First-principles data

According to MACE-MPA-0 (machine-learned potential), willemite-II Si3N4 has a formation energy of -1.05 eV/atom. In experiments on Si3N4 (β, P63), the formation enthalpy is -827.8 kJ/mol.
According to MACE-MPA-0 (machine-learned potential), Heusler MnNi2In has a formation energy of -0.11 eV/atom. In the lab, it shows a formation enthalpy of -97.99 kJ/mol (298 K, direct reaction calorimetry).
According to PBE+D3(BJ), ZnSe (space group P4/nmm) has a formation energy of -0.49 eV/atom. In the lab, ZnSe (stilleite, F-43m) shows a formation enthalpy of -163 kJ/mol.
At the PET-MAD-S 1.6 (machine-learned potential) level, trigonal Ca2PCl (space group P3m1) shows a formation energy of -1.89 eV/atom.
At the DFT-PBE level, Sn3S2Se (space group P-3m1) shows a formation energy of -0.41 eV/atom.
According to rVV10, monoclinic InBNSb (space group Cm) has a formation energy of 0.20 eV/atom.
According to rVV10, trigonal Sn2S2SeTe (space group P3m1) has a formation energy of -0.16 eV/atom.
At the r2SCAN+rVV10 level, rhombohedral PbSiCSn (space group R3m) (remark: doubtful: it includes the strain energy of another functional's geometry) shows a formation energy of 0.37 eV/atom.